- PbSiGe$_2$ (11$\bar{2}$0) [R3m], 8.3 Å film: GGA-PBEsol γ$_{surf}$ 0.71 J m-2
- MoO$_3$ (molybdic anhydride) [P6/mmm]: GGA-PBEsol (remark: doubtful) density of states within about 0.4 eV of the Fermi energy 0.120 states/eV per atom
- B2 cobalt monoaluminide (110), 12.0 Å film: GGA-PBEsol WF 4.97 eV
- CuPt-ordered Ga$_2$PAs (11$\bar{2}$0) [R3m], 8.0 Å film: MACE-MPA-0 (machine-learned potential) γ$_{surf}$ 0.62 J m-2
- CaTaO$_3$ [Pm$\bar{3}$m], neutral V$_{Ca}$ defect, 40-atom cell: GGA-PBE density of states within about 0.4 eV of the Fermi energy 0.216 states/eV per atom
- Sn$_6$S$_3$SeTe$_2$ [P$\bar{1}$], neutral S$_{i}$ defect, 24-atom cell, from the pure elements: r²SCAN (remark: doubtful: it includes the strain energy of another functional's geometry) formation enthalpy 2.28 eV
- CdTe (cadmium(II) telluride) [P3m1], Mg$_{Cd}$ defect, 1 in 18: GGA-PBEsol (remark: doubtful) substitution energy E$_{sub}$ -0.88 eV
- MoIr (11$\bar{2}$0) [P$\bar{6}$m2], 6.9 Å film: SCAN (remark: doubtful: it includes the strain energy of another functional's geometry) γ$_{surf}$ 3.22 J m-2
- V$_2$TaAsS$_6$ [Cm], 2D slab, 1 layer: rev-vdW-DF2 computed band gap E$_g$ 0.20 eV
- zinc-blende gallium monoarsenide [F$\bar{4}$3m]: r²SCAN cell volume per atom 22.7 Å^3/atom; vs lab value: volume = 22.59 Å³/atom (diffraction)
- Fe$_3$Ag [Pm$\bar{3}$m]: GGA-PBEsol (remark: doubtful) enthalpy of mixing ΔH$_{mix}$ with respect to pure Fm$\bar{3}$m silver and Fm$\bar{3}$m iron 304.3 meV atom⁻¹
- HfO$_2$ (hafnium(IV) oxide), (100) thin film, about 7 Å thick: HSE computed band gap E$_g$ 5.28 eV
- TiRuSi (001) [Pnma], 10.9 Å film: GGA-PBE density of states within about 0.2 eV of the Fermi energy 0.903 states/eV per atom
- NaCl-type yttrium monoantimonide, Hf$_{Y}$ defect, 1 in 16: GGA-PBE density of states within about 0.4 eV of the Fermi energy 0.185 states/eV per atom
- TiSiGe (001) [P2/c], 6.0 Å film: GGA-PBEsol density of states within about 0.2 eV of the Fermi energy 0.704 states/eV per atom
- Ti$_2$N (dititanium nitride) [I4$_1$/amd], (001)-oriented surface, 10.9 Å film: RPBE WF 3.35 eV
- Bi$_4$Te$_3$SSe$_2$ [Pm]: PBE+D3(BJ) electron band mass 0.13 m₀
- α-cristobalite GeO2 [P41212]: r²SCAN formation energy per atom -1.75 eV per atom; vs lab value: GeO2 (quartz type, P3121): formation enthalpy = -131.7 kcal/mol, or -1.904 eV/atom
- thortveitite (Sc2Si2O7) [C2/m], (110) surface, 5.1 Å film: DFT-LDA IP 7.13 eV
- SnSSe [P3m1]: HSE computed maximum gap around the Fermi energy 1.000 eV, computed ε(lowest unoccupied) − ε(highest occupied) 1.000 eV; vs lab value: SnSSe (alloy, P-3m1): band gap = 1.59 eV (nanostructure, diffuse reflectance)
- GaAl5As6 [P3m1], neutral Ga vacancy, 48-atom cell, from the pure elements: GGA-PBEsol (remark: doubtful: it includes the strain energy of another functional's geometry) formation enthalpy 3.58 eV
- GaAl$_4$Sb$_5$ [Imm2], Te$_{Sb}$ defect (next to 4 Al), 20% Te: r²SCAN lattice constant a 4.507 Å, lattice constant b 21.72 Å, c 6.092 Å, average nearest-neighbor distance at the 4-coordinate dopant site 2.739 Å, atomic volume change ΔΩ/Ω$_0$ 1.325 %
- TaSiAs (100) [P4/nmm], 8.7 Å film: DFT-LDA (remark: doubtful: it includes the strain energy of another functional's geometry) γ$_{surf}$ 2.30 J m-2
- thiogallate-type cadmium aluminum selenide, Ag$_{Cd}$ defect, 1 in 5: GGA-PBEsol (remark: doubtful: the moment doesn't fit the electron count, so bands are partly filled on this k-mesh) computed maximum gap around the Fermi energy 1.685 eV, computed ε(lowest unoccupied) − ε(highest occupied) 0.000 eV; vs lab value: undoped CdAl2Se4 (I-4): band gap = 3.08 eV (13 K, optical energy gap)